First-principles data

* MgLa2TiO6 (space group C2/m): r2SCAN meta-GGA formation energy per atom -3.6 eV per atom
* SiGe (space group P63mc): DFT-LDA (remark: without LO-TO splitting) highest-frequency Γ mode without LO–TO splitting 418 cm-1 [observed: Si0.5Ge0.5 (diamond-type random alloy, Fd-3m): highest zone-centre phonon 490 cm⁻¹ (film, 300 K, Raman scattering)]
* MgCoGe (space group P4/nmm), +0.75% equibiaxial strain in (001): optPBE-vdW (remark: without LO-TO splitting) highest-frequency Γ mode without LO–TO splitting 276 cm-1
* Mn2Hg2STe3 (space group R3m): MACE-MPA-0 (machine-learned potential) lowest optical-branch frequency at the BZ center (negative for an imaginary mode) 19.45 cm-1